Calculated properties

## hafnium tantalum zirconium silicide (HfTaZr$_2$Si$_4$) [Pmmm, orthorhombic]
PBE results
ΔE$_f$: -0.4 eV per atom

## ordered Ta$_{0.5}$Nb$_{0.5}$W [F$\bar{4}$3m, cubic], at p = 6 GPa
PBEsol results
cell parameter a: 6.364 Å
ρ$_{calc}$: 16.54 g cm⁻³
mean distance to the closest neighbouring atom: 2.756 Å
shortest Nb–neighbor distance in the first coordination shell: 2.756 Å
distance from Nb to its farthest first-shell neighbor: 2.756 Å
relative volume change: -2.182 %

## strontium lanthanum tantalum oxide (Sr$_2$LaTaO$_6$) [R$\bar{3}$, rhombohedral]
PBEsol results
bulk modulus K: 129 GPa

## Bi$_2$GeTe$_4$, nanosheet, +4% in-plane biaxial strain
PBEsol results
strain-induced change in total energy: 22.06 meV atom⁻¹
mean in-plane 2D stress (positive = tensile): 3.546 N/m

## lanthanum boride (LaB$_6$) [Pm$\bar{3}$m, cubic], at p = 10 GPa
PBEsol results
cell parameter a: 4.062 Å
ρ$_{calc}$: 5.049 g cm⁻³
mean distance to the closest neighbouring atom: 1.812 Å
shortest La–neighbor distance in the first coordination shell: 2.984 Å
distance from La to its farthest first-shell neighbor: 2.984 Å
relative volume change: -4.922 %
experiment: LaB6 (Pm-3m) at ambient pressure: density 4.6 g/cm³; LaB6 (cubic, CsCl type, Pm-3m) at ambient pressure: a = 4.153 Å

## lithium calcium nitride (LiCaN) [Pnma, orthorhombic], -2% biaxial strain parallel to (001)
vdW-DF results
calculated smallest direct gap: 1.538 eV

## Ir3Ge7-type Mo$_3$Sb$_7$, at p = 4 GPa
PET-OMat-S (machine-learned potential) results
volume per atom: 22 Å³ per atom

## zirconium tantalum carbide (ZrTaC$_2$) [Pmm2, orthorhombic], +0.5% biaxial strain parallel to (010)
PBE results
cell parameter a: 2.909 Å
unit-cell edge length b: 3.142 Å
lattice parameter c: 5.544 Å
ρ$_{calc}$: 9.706 g cm⁻³
mean distance to the closest neighbouring atom: 2.287 Å
shortest Ta–neighbor distance in the first coordination shell: 2.240 Å

## zirconium bromide (ZrBr$_3$) [P6$_3$/mcm, hexagonal], +2.4% biaxial strain parallel to (11$\bar{2}$0)
r²SCAN+D3(BJ) results
cell parameter a: 6.874 Å
lattice parameter c: 6.352 Å
ρ$_{calc}$: 4.300 g cm⁻³
mean distance to the closest neighbouring atom: 2.703 Å
shortest Zr–neighbor distance in the first coordination shell: 2.701 Å
distance from Zr to its farthest first-shell neighbor: 2.705 Å
experiment: unstrained ZrBr3 (hexagonal, P63/mcm): a = 6.75, c = 6.31 Å (X-ray powder diffraction), density 4.52 g/cm³

## CsCl-type CuPd
PBEsol results
cell parameter a: 2.962 Å
ρ$_{calc}$: 10.86 g cm⁻³
mean distance to the closest neighbouring atom: 2.565 Å
shortest Cu–neighbor distance in the first coordination shell: 2.565 Å
distance from Cu to its farthest first-shell neighbor: 2.565 Å
experiment: a = 2.995 Å (CsCl type (B2))

## C$_2$SiW [R3m, rhombohedral]
PET-MAD-S 1.6 (machine-learned potential) results
ΔE$_f$: 0.2 eV per atom

## In$_8$S$_3$Se$_3$Te$_2$ [P3m1, trigonal]
PBE+D3(BJ) results
remark: doubtful: the gap is so narrow that the bands may be inverted
electron effective mass: 0.06 m₀

## ordered Hf$_{0.25}$Ti$_{0.75}$O$_2$ [Immm, orthorhombic], +3.6% biaxial strain parallel to (001)
r2SCAN results
hole effective mass (harmonic mean over directions): 2.094 m₀
direction-averaged in-plane stress σ$_{ip}$ (positive for tension): 19.24 GPa

## hexagonal CdTe, wurtzite-type initial configuration
PBEsol results
ΔE$_f$: -0.4 eV per atom
experiment: CdTe (F-43m): formation enthalpy -0.51 eV/atom (298 K)

## MoWCO [P3m1], on the lattice of TaWCO
r2SCAN results
average DOS within approximately ±0.2 eV of the Fermi level: 0.390 states/eV per atom
average Fermi velocity: 2.599 10⁵ m/s

## intermetallic Li$_5$In$_4$ [P$\bar{3}$m1, trigonal], +0.8% uniaxial strain parallel to [11$\bar{2}$0]
PBEsol results
average DOS within approximately ±0.2 eV of the Fermi level: 0.167 states/eV per atom
strain-induced change in total energy: 0.176 meV atom⁻¹
applied uniaxial stress (σ > 0 for tension): 0.509 GPa

## manganese cobalt nitride (Mn$_2$Co$_2$N) [Cmmm, orthorhombic]
r2SCAN results
magnetic moment per atom: 1.6 μB/atom

## intermetallic Ti$_2$TaCo$_3$ [Cm, monoclinic], -1.6% uniaxial strain parallel to [001]
PET-OMat-S (machine-learned potential) results
volume per atom: 14 Å³ per atom

## Y2InGaO6 [R3], at 8 GPa
r2SCAN results
volume per atom: 12 Å³ per atom

## cadmium tin oxide (CdSnO$_2$) [P4mm, tetragonal], at p = 4.5 GPa
HSE06@PBE results
calculated smallest direct gap: 1.376 eV

## Cu2GaAlO4 [P-3m1], -1% uniaxial strain along [11-20]
SevenNet-0 (machine-learned potential) results
volume per atom: 11 Å³ per atom

## CaSnPbCl6 [P312], +1.2% biaxial strain in the (0001) plane
HSE06@PBE results
calculated band gap: 3.7 eV

## ZrWMo2N4 [P2/m]
LAK results
remark: doubtful: it includes the strain energy of another functional's geometry
ΔE$_f$: -0.6 eV per atom

## Ga$_3$Se$_4$Te$_2$Tl$_3$, nanosheet
HSE06@PBE results
calculated smallest direct gap: 1.339 eV

## Cd$_3$Hg$_3$STe$_5$ [Pmmm, orthorhombic], at p = 6 GPa
r2SCAN results
average DOS within approximately ±0.4 eV of the Fermi level: 0.287 states/eV per atom

## intermetallic MnFeNi$_6$ [P4/mmm, tetragonal], +1.2% uniaxial strain parallel to [001]
MACE-MPA-0 (machine-learned potential) results
strain-induced change in total energy: 0.924 meV atom⁻¹
applied uniaxial stress (σ > 0 for tension): 2.227 GPa

## intermetallic Ni$_3$Pd [Cmmm, orthorhombic], at p = 16 GPa
PET-OMat-S (machine-learned potential) results
volume per atom: 11 Å³ per atom

## As$_2$Hf$_2$S [P$\bar{3}$m1, trigonal]
PET-OMAD-S+D3(BJ) (machine-learned potential) results
remark: doubtful: it relaxed to a cell whose proportions differ from the given one's by over 8%
volume per atom: 19 Å³ per atom

## zirconium vanadium titanium silicide (Zr$_3$VTi$_4$Si$_8$) [Pmm2, orthorhombic]
revPBE results
calculated band gap: 0.0 eV

## Ge$_2$InTaTe$_8$ [Cm, monoclinic], -0.75% uniaxial strain parallel to [010]
PBE+D3(BJ) results
average DOS within approximately ±0.4 eV of the Fermi level: 0.338 states/eV per atom
strain-induced change in total energy: 0.427 meV atom⁻¹
applied uniaxial stress (σ > 0 for tension): -0.457 GPa

## gallium nitride (GaN), at p = 9 GPa
PBE results
remark: without LO-TO splitting
ω$_{max}$(Γ): 695 1/cm
experiment: GaN (P63mc) at ambient pressure: highest zone-centre phonon 692 cm⁻¹ (300 K, inelastic x-ray scattering)

## potassium sodium copper arsenide (K$_3$Na$_3$Cu$_6$As$_4$) [Cm, monoclinic], -2.25% biaxial strain parallel to (001)
PET-OMat-S (machine-learned potential) results
volume per atom: 23 Å³ per atom